Simulation summary

Compound & Space group & System & Functional & Result & experimental value \\
\hline
NdIr2 & Fd-3m & - & AM05+U & density of electronic states g(E) within roughly 0.2 eV on either side of the Fermi level 1.572 states/eV per atom; spin polarization near the Fermi level 58.98 %; maximum local spin moment 3.335 μB & - \\
Rb$_2$In$_2$SiGe$_3$O$_{12}$ & P1, triclinic & - & PBEsol & electron effective mass 0.34 m_e & - \\
Ti2AlN & P63/mmc & +1% biaxial strain in the (0001) plane & r2SCAN & lattice strain perpendicular to the (0001) planes -0.584 % & - \\
AlNi2Cu3 & P6/mmm & - & r2SCAN+rVV10 & density of electronic states g(E) within roughly 0.2 eV on either side of the Fermi level 0.462 states/eV per atom & - \\
Ba$_2$SrTi$_3$O$_9$ & P3m1, trigonal & - & HSE06+BSE & binding energy E$_{bind}$ of the lowest momentum-direct exciton 0.488 eV; refractive index n at 589 nm with electron-hole interaction 2.437 & - \\
γ-FeSi$_2$ & - & - & MS-PBEl & atomic volume 13 Å³ per atom & FeSi2 (P4/mmm): volume = 12.47 Å³/atom (diffraction) \\
PbCl$_4$ & I-42m, tetragonal & under 3 GPa pressure & r2SCAN+D3(BJ) & atomic volume 26 Å³ per atom & PbCl4 (C2/c) at ambient pressure: volume = 30.40 Å³/atom (150 K, diffraction) \\
YAu$_2$Al & Fm-3m, cubic & - & PBEsol & calculated band-gap energy 0.0 eV & - \\
SrGe$_3$Si & I4mm, tetragonal & - & r2SCAN & atomic volume 22 Å³ per atom & - \\
ScRh$_2$Ni & P4/mmm, tetragonal & - & PET-OMat-S (machine-learned potential) & polycrystalline shear modulus in the Voigt-Reuss-Hill approximation 68.02 GPa; Young's modulus (Voigt–Reuss–Hill average) 178.8 GPa; second-order elastic constant C$_{11}$ 219.9 GPa; second-order elastic constant C$_{12}$ 119.5 GPa; second-order elastic constant C$_{13}$ 140.9 GPa; second-order elastic constant C$_{33}$ 200.5 GPa & - \\
8H-SiC & P6$_3$mc, hexagonal & +3% uniaxial strain parallel to [1-100] & r2SCAN+D3(BJ)-ATM & calculated band-gap energy 1.9 eV & unstrained SiC (8H, P63mc): band gap = 2.86 eV (indirect, exciton gap) \\
TiGe$_3$N$_4$O$_2$ & P1, triclinic & - & r2SCAN & formation energy from the elements -1.0 eV/atom & - \\